Calculated properties

According to r2SCAN meta-GGA, CaLaMnTaO6 (#7) has an elastic shear modulus of 65 GPa and a Young's modulus of 171 GPa. At the r2SCAN meta-GGA level, chalcopyrite silver aluminium diselenide shows an elastic shear modulus of 18 GPa and a Young's modulus of 48 GPa. According to r2SCAN meta-GGA, ScNiCu2 (I4/mmm) has an elastic shear modulus of 35 GPa and a Young's modulus of 97 GPa. At the r2SCAN meta-GGA level, Sc4Al2O (#139) shows an elastic shear modulus of 38 GPa and a Young's modulus of 99 GPa. According to r2SCAN meta-GGA, Fe11Si5 (#221) has an elastic shear modulus of 106 GPa and a Young's modulus of 276 GPa. According to r2SCAN+rVV10, Rb2SiAs2 (#72) has an elastic shear modulus of 9 GPa and a Young's modulus of 25 GPa. At the r2SCAN meta-GGA level, Rb3Se5 (#1) shows an elastic shear modulus of 5 GPa and a Young's modulus of 13 GPa. According to r2SCAN+U, Sr4Cu2O7 (#14) has an elastic shear modulus of 59 GPa and a Young's modulus of 150 GPa. According to r2SCAN meta-GGA, Zr3Al3N (#227) has an elastic shear modulus of 95 GPa and a Young's modulus of 233 GPa. At the r2SCAN meta-GGA level, LiNb2O5 (P-1) shows an elastic shear modulus of 61 GPa and a Young's modulus of 155 GPa. At the r2SCAN meta-GGA level, Pd4Si (Cmmm) shows an elastic shear modulus of 57 GPa and a Young's modulus of 154 GPa. Experiment gives Pd4Si (amorphous) a shear modulus of 35 GPa and a Young's modulus of 88 GPa. At the r2SCAN+rVV10 level, hexagonal hafnium diboride shows an elastic shear modulus of 256 GPa and a Young's modulus of 578 GPa. In experiments on it, the shear modulus is 228 GPa and the Young's modulus is 500 GPa (polycrystal). At the r2SCAN+rVV10 level, Sn3Te2Se (#164) shows an elastic shear modulus of 32 GPa and a Young's modulus of 79 GPa. At the r2SCAN meta-GGA level, TiMo3 (#71) shows an elastic shear modulus of 86 GPa and a Young's modulus of 230 GPa. At the r2SCAN meta-GGA level, FeSiB (#12) shows an elastic shear modulus of 156 GPa and a Young's modulus of 376 GPa. According to r2SCAN meta-GGA, KSnAs (#186) has an elastic shear modulus of 19 GPa and a Young's modulus of 46 GPa. At the r2SCAN meta-GGA level, Sc6TeSe5 (#12) shows an elastic shear modulus of 40 GPa and a Young's modulus of 104 GPa. According to r2SCAN+rVV10, BaCaMgP2 (#36) has an elastic shear modulus of 33 GPa and a Young's modulus of 80 GPa. At the r2SCAN meta-GGA level, Sr2Zn5Al5 (#47) shows an elastic shear modulus of 40 GPa and a Young's modulus of 100 GPa. According to r2SCAN meta-GGA, Sr2ThO4 (#55) has an elastic shear modulus of 50 GPa and a Young's modulus of 128 GPa. At the r2SCAN meta-GGA level, delta-tungsten mononitride shows an elastic shear modulus of 175 GPa and a Young's modulus of 459 GPa. In the lab, WN (phase not stated) shows a Young's modulus of 390 GPa (single crystal). According to r2SCAN+rVV10, La2CdIn5 (#123) has an elastic shear modulus of 37 GPa and a Young's modulus of 91 GPa. According to r2SCAN meta-GGA, Sr8Cu3In4N5 (#71) has an elastic shear modulus of 29 GPa and a Young's modulus of 74 GPa. At the r2SCAN meta-GGA level, cadmium thiogallate (CdGa2S4) shows an elastic shear modulus of 23 GPa and a Young's modulus of 59 GPa. According to r2SCAN+rVV10, half-Heusler MgNiSb has an elastic shear modulus of 52 GPa and a Young's modulus of 132 GPa. According to r2SCAN meta-GGA, Co2NbGa (#225) has an elastic shear modulus of 99 GPa and a Young's modulus of 257 GPa. At the r2SCAN meta-GGA level, ZrZn (#221) shows an elastic shear modulus of 53 GPa and a Young's modulus of 137 GPa. At the r2SCAN meta-GGA level, Sr4Ga3Ge (#38) shows an elastic shear modulus of 25 GPa and a Young's modulus of 60 GPa. At the r2SCAN meta-GGA level, Nb11W5 (Pm-3m) shows an elastic shear modulus of 41 GPa and a Young's modulus of 115 GPa. According to r2SCAN meta-GGA, MgNb2N3 (P63/mcm) has an elastic shear modulus of 204 GPa and a Young's modulus of 492 GPa. According to r2SCAN meta-GGA, Ir5Pt4 (#139) has an elastic shear modulus of 139 GPa and a Young's modulus of 364 GPa. At the r2SCAN meta-GGA level, TlAc3O6 (#36) shows an elastic shear modulus of 39 GPa and a Young's modulus of 104 GPa.